Crystal & Space group & System & Functional & Remark & Result & measured \\
\hline
Y$_2$Ge$_3$ & Immm & V$_\text{Ge}^{0}$ defect (9-fold site), 25-atom cell & DFT-PBEsol & - & avg. 1NN radial relaxation around the defect (+ outward, − inward) -0.074 angstrom; displacement d$_{max}$ of the most displaced host atom 0.607 angstrom & - \\
FeCo$_5$(10-10) surface & P-62m & 14.8 Å film & DFT-HSE06 & doubtful: the cells may be in different spin or electronic states, so their differences needn't come from the stated change & density of states within about 0.2 eV of the Fermi energy 0.232 states/eV per atom; degree of spin polarisation around E$_F$ -12.61 %; maximum atom-resolved spin moment 3.193 μ_B & - \\
Al$_2$TaNbO$_8$ & Cm & - & DFT-HSE06 & - & lattice constant a 12.12 angstrom; b lattice parameter 3.771 angstrom; c-axis lattice parameter 6.447 angstrom & - \\
Mg$_2$Zn$_2$S$_3$Te(0 1 0) surface & Cm & 10.0 Å film & r2SCAN+rVV10 & - & electron affinity (EA) 3.1 eV & - \\
CsRb$_2$I$_3$Br$_6$ & C2/m & - & DFT-r2SCAN & - & average volume per atom 39 Å^3/atom & - \\
alpha-tin selenide & Pnma & two-dimensional crystal, 1 layer & DFT-HSE06 & - & calculated lowest direct band-gap energy E$_{dir}$ 1.730 eV & bulk SnSe (orthorhombic layered Pmcn, Pnma): smallest direct gap = 1.05 eV (300 K, polarised white-light reflection/transmission) \\
Fe3Ni & I4/mmm & Cu substituting for Fe (site 1 of 2), 1 in 27 & SOGGA & - & density of states within about 0.4 eV of the Fermi energy 1.228 states/eV per atom; degree of spin polarisation around E$_F$ -17.42 %; net spin magnetization integrated over the cell 68.36 μ_B; maximum atom-resolved spin moment 2.482 μ_B & - \\
SrLa3Al8 & Cm & - & DFT-HSE06 & - & density of states within about 0.4 eV of the Fermi energy 0.469 states/eV per atom & - \\
Cd5ZnO6 & C2/m & (010) surface, 14.7 Å film & DFT-HSE06 & - & electron affinity (EA) 4.5 eV & - \\
ScPd2Ga & P63/mmc & (10-10) surface, 3.7 Å film & DFT-HSE06 & doubtful: it includes the strain energy of another functional's geometry & specific surface energy 1.7 J/m² & - \\
SrYZn$_2$Ga$_2$ & C2/m & La$_\text{Sr}$ defect, 1 in 4 & WC & doubtful: it includes the strain energy of another functional's geometry & energy of substitution -0.1 eV & - \\
Al$_3$BN$_2$P$_2$(11-20) surface & P3m1 & 6.6 Å film & DFT-PBEsol & - & specific surface energy 0.7 J/m² & - \\
YbAl$_2$Si$_2$ & P-3m1 & - & DFT-PBEsol & - & ΔE$_f$ -0.4 eV per atom & - \\
RuPd$_3$SiGe$_3$ & Pm & - & DFT (LDA) & doubtful: it includes the strain energy of another functional's geometry & ΔE$_f$ -0.5 eV per atom & - \\
Na$_2$GaAlO$_4$ & I-4 & - & DFT-PBEsol & - & static k value 7 & - \\
FePd$_3$Cu(0 0 1) surface & Cmcm & 7.7 Å film & DFT-r2SCAN & - & ⟨d$_{NN}$⟩ 2.550 angstrom; slab thickness d between the centres of the outermost atoms 5.882 angstrom; minimum atomic pair distance r$_{min}$ 2.513 angstrom & - \\
WMo$_2$VTe$_8$ & P3m1 & Vac$_\text{Te}^{0}$ defect (site 2 of 8), 36-atom cell, from the pure elements & rVV10 & - & E$_{form}$ 1.9 eV & - \\
NiAgCu$_2$In$_2$ & P3m1 & - & r2SCAN+SOC & - & density of states within about 0.4 eV of the Fermi energy 0.339 states/eV per atom & - \\
SrCaMgAsSb & Cmc21 & - & HLE16 & - & calculated lowest direct band-gap energy E$_{dir}$ 1.668 eV & - \\
CoPt$_3$(11-20) surface & R-3m & 6.8 Å film & HSE12s & - & density of states within about 0.2 eV of the Fermi energy 0.407 states/eV per atom; degree of spin polarisation around E$_F$ -23.79 %; maximum atom-resolved spin moment 2.619 μ_B & - \\
MgAl$_2$SnO$_6$ & R3 & - & DFT-r2SCAN & - & calculated electronic band gap 4.1 eV & - \\
plutonium(III) oxysulfide & P-3m1 & - & DFT-r2SCAN & - & calculated E$_{LUMO}$ − E$_{HOMO}$ 0.000 eV & - \\
ordered In$_{0.5}$Ga$_{0.5}$Sb(0 1 0) surface & Pmn2$_1$ & 18.0 Å film & DFT-r2SCAN & - & electron affinity (EA) 4.1 eV & - \\
InAl$_4$PSb$_4$ & I-4 & - & DFT-r2SCAN & - & lattice constant a 9.634 angstrom; c-axis lattice parameter 6.104 angstrom; calculated density 4.342 g/cm^3; ⟨d$_{NN}$⟩ 2.554 angstrom; minimum atomic pair distance r$_{min}$ 2.412 angstrom & - \\
HfNbS$_2$Te$_2$ & P2/m & two-dimensional crystal, 1 layer & DFT-r2SCAN & - & density of states within about 0.2 eV of the Fermi energy 0.574 states/eV per atom & - \\
W$_2$MoVO$_8$ & - & (010) thin film, about 10 Å thick (on the ordered crystal's own axes) & DFT-PBEsol & doubtful & lattice constant a 5.536 angstrom; b lattice parameter 6.764 angstrom; ⟨d$_{NN}$⟩ 1.935 angstrom; out-of-plane distance between the outermost atoms 9.762 angstrom & - \\
InGaAlP$_3$(1 1 0) surface & Cmc2$_1$ & 11.6 Å film & DFT-r2SCAN & - & specific surface energy 0.8 J/m² & - \\
Mg$_2$ScPd$_3$ & P4/mmm & V$_\text{Pd}^{0}$ defect (next to 8 Mg and 6 Pd), 48-atom cell, from the pure elements & DFT-PBEsol & - & E$_{form}$ 1.5 eV & - \\
aluminum & I4/mmm & - & DFT-r2SCAN & - & lattice constant a 2.812 angstrom; c-axis lattice parameter 4.026 angstrom & - \\
YCu$_2$Si$_2$ & I4/mmm & - & DFT-PBEsol & - & average volume per atom 15 Å^3/atom & - \\
ordered NaSe$_{0.75}$S$_{0.25}$ & P3m1 & - & DFT-PBEsol & - & average electron effective mass 0.28 m₀ & - \\
Ga$_4$Al$_2$P$_3$Sb$_3$ & P3m1 & In$_\text{Ga}$ defect (site 4 of 4), 1 in 12 & HISS & - & calculated largest E$_g$ near the Fermi energy 0.593 eV; calculated E$_{LUMO}$ − E$_{HOMO}$ 0.593 eV & - \\